{"formula": "intermetallic V2FeIr3", "sg": "No. 65", "xc": "GGA-PBEsol", "volume [Å³/atom]": 13.0}
{"formula": "LiLu2NbO6", "sg": "P21/c", "case": "-0.8% biaxial strain in the (010) plane", "xc": "HSE", "volume [Å³/atom]": 11.6}
{"formula": "ordered Sn0.25Ge0.5Si0.25Se2", "sg": "No. 81", "case": "(100) biaxial strain, ε = -1%", "xc": "MACE-MPA-0 (machine-learned potential)", "volume [Å³/atom]": 29.3}
{"formula": "Al5PAs4", "sg": "R-3m", "case": "+3.6% uniaxial strain along [0001]", "xc": "PET-MAD-S 1.6 (machine-learned potential)", "volume [Å³/atom]": 18.2}
{"formula": "MoAu3Ni", "sg": "C2/c", "xc": "GGA-PBEsol", "volume [Å³/atom]": 15.3}
{"formula": "C8H18N2Se4", "sg": "No. 12", "xc": "r2SCAN+D3(BJ)", "volume [Å³/atom]": 11.7}
{"formula": "ordered Sc3Te0.5Se0.5", "sg": "No. 38", "case": "(001) biaxial strain, ε = +3%", "xc": "HSE", "volume [Å³/atom]": 23.4}
{"formula": "C7H3F2As", "sg": "No. 11", "xc": "r2SCAN+D3(BJ)", "volume [Å³/atom]": 13.3}
{"formula": "intermetallic MnFe5CoNi", "sg": "No. 71", "case": "(001) biaxial strain, ε = -1.5%", "xc": "GGA-PBEsol", "volume [Å³/atom]": 10.9}
{"formula": "AsCuPZr2", "sg": "No. 156", "case": "at a pressure of 10 GPa", "xc": "GGA-PBEsol", "volume [Å³/atom]": 15.8}
{"formula": "titanium tin nitride (Ti3SnN)", "sg": "No. 63", "xc": "DFT-LDA", "volume [Å³/atom]": 14.2}
{"formula": "Zn8S6TeSe", "sg": "Pm", "xc": "Stillinger-Weber (force field)", "volume [Å³/atom]": 21.4}
{"formula": "ordered MoSe1.5Te0.5", "sg": "No. 187", "xc": "rev-vdW-DF2", "volume [Å³/atom]": 21.6}
{"formula": "Ti2Sn", "sg": "P63/mmc", "case": "-3% uniaxial strain along [11-20]", "xc": "HISS", "volume [Å³/atom]": 17.5, "experimental value": "unstrained Ti2Sn (P63/mmc): volume 17.81 Å³/atom (diffraction)"}
{"formula": "La2Ni2SnSiN2", "sg": "P4mm", "xc": "WC", "volume [Å³/atom]": 16.5}
{"formula": "MoGeO4", "sg": "I41md", "xc": "r²SCAN", "volume [Å³/atom]": 10.4}